First-principles data

Compound, Symmetry, Case, experiment, Method, Remark, Result
Mg5RhAg, No. 123, "Ni substitutional on Rh, site fraction 1/4", -, r2SCAN+rVV10, -, substitution energy 1.2 eV
Mg2Ru2Sn, No. 127, "(100)-oriented surface, film 6.6 angstroms in thickness", -, PBEsol+DMFT, -, largest lasting moment of a d shell in the paramagnet 0.579 μB; largest instantaneous moment of a d shell 1.524 μB; mass enhancement of the quasiparticles 1.505
HgGeSb2, I-42d, "(110) surface, 4.5 Å film", -, GAM, -, ionization potential 4.7 eV
Sn3O4, P21/c, "Ru substituting for Sn (3-fold site), 1 in 12", "Sn3O4 (P21/c): band gap = 2.61 eV (nanostructure, diffuse reflectance)", HISS, -, calculated widest gap near the Fermi level 1.920 eV; calculated gap between filled and empty levels 1.920 eV
Sc5Co2As, No. 69, "Pb substitutional on As, site fraction 1/4", -, HSE, -, density of states within about 0.4 eV of the Fermi level 0.611 states/eV per atom
VPt4Pd2, No. 12, -, -, SevenNet-0 (machine-learned potential), -, bulk modulus 210 GPa
Ni6AuZn5, No. 10, -, -, GGA-PBEsol, -, density of states within about 0.4 eV of the Fermi level 0.464 states/eV per atom; shear modulus (Hill average) 62.32 GPa; Young's modulus (Hill average) 167.3 GPa; Poisson's ratio (Hill average) 0.343; longitudinal speed of sound in a polycrystal 5.053 km/s; transverse speed of sound in a polycrystal 2.472 km/s
B20 PdAl, -, "Fe substitutional on Al, site fraction 1/16", -, r2SCAN+rVV10, -, substitution energy 2.0 eV
BaPdP, -, "(11-20) film, about 8 Å thick (on the ordered crystal's own axes), with La for the outermost Ba", -, HSE, -, work function 3.9 eV
TaW2Mo, No. 99, "(110)-oriented surface, film 6.7 angstroms in thickness", -, GGA-PBEsol, -, density of states within about 0.2 eV of the Fermi level 1.007 states/eV per atom
ZnCdHg8S4Se6, C222, -, -, Stillinger-Weber (force field), -, volume 26 Å³ per atom
Ti2PtAl3, No. 194, "neutral Al antisite on the Pt site, 36-atom simulation cell", -, GGA-PBEsol, -, mean outward shift of the defect site's first shell of neighbours 0.070 Å; largest shift of a host atom 0.075 Å
In2Al, No. 70, "(010)-oriented surface, film 9.7 angstroms in thickness", -, HSE, doubtful: it includes the strain energy of another functional's geometry, surface energy 0.5 J/m²
TiNb2Mn3, No. 123, -, -, GGA-PBEsol, -, volume 13 Å³ per atom
LiH3O2, No. 12, "neutral H vacancy (site 1 of 2), 48-atom simulation cell", -, HSE06+D3, -, mean outward shift of the defect site's first shell of neighbours 0.115 Å; largest shift of a host atom 1.538 Å
Hf2Ni2Au, No. 127, "(100)-oriented surface, film 3.5 angstroms in thickness", -, r²SCAN, -, surface energy 2.1 J/m²